Calculated properties

Crystal, Symmetry, System, expt., Theory, Remark, Result
orthorhombic Ag₄CoFe₃Pt₄, Pmm2, same cell size and shape as Fe₃CoPt₄Ni₄, -, PBEsol, -, magnetization M 0.99 μB/atom
rhombohedral CdGa₂Li₄Pd, R3m, -, -, PBE, -, average DOS within approximately ±0.2 eV of the Fermi level 0.324 states/eV per atom
Cs2SnI6, Fm-3m, -, "volume = 43.67 Å³/atom (293 K, diffraction)", PBEsol+D3, -, volume per atom 40.9 Å^3/atom
monoclinic S₈TaZr₃, P2/m, same cell size and shape as Zr₃TaSe₈, -, SCAN, "doubtful: the average over energy may be far from the value at the Fermi level itself, and can even change the other way", average DOS within approximately ±0.4 eV of the Fermi level 0.309 states/eV per atom
orthorhombic AlGaIn₂Sb₄, Pmm2, -, -, PET-OMat-S (machine-learned potential), -, ΔE vs. Pm order 3.775 meV atom⁻¹
TaWS4, P-6m2, -, -, PBE+D3(BJ), -, volume per atom 18.1 Å^3/atom
cubic CuFe₂Se₄, Fd3̄m, -, -, PBEsol, -, magnetization M 0.15 μB/atom
monoclinic Se₆Sn₂W, C2/m, -, -, LAK, -, average DOS within approximately ±0.2 eV of the Fermi level 0.442 states/eV per atom
monoclinic MgO₃Zn₂, Cc, -3% axial strain in the [001] direction, -, PBEsol, -, unit-cell edge length a 9.724 Å; b-axis length 5.686 Å; cell parameter along the c axis 5.957 Å; ρ_calc 4.786 g cm⁻³; average nearest-neighbor distance ⟨d_NN⟩ 1.964 Å; smallest first-neighbour distance of zinc 1.966 Å
tetragonal Mg₂N₄SiSn, I4̄, -, -, LDA, doubtful: it includes the strain energy of another functional's geometry, formation energy per atom -1.04 eV/atom
orthorhombic O₅Ta₂, Pmm2, -, O5Ta2 (Pmmm): volume = 12.73 Å³/atom (diffraction), PET-OMat-S (machine-learned potential), -, volume per atom 12.8 Å^3/atom
ZnCdGa4O8, F-43m, "-4.5% biaxial strain in the (001) plane, other dimensions held", -, HSE06@PBE, -, computed lowest direct bandgap 4.141 eV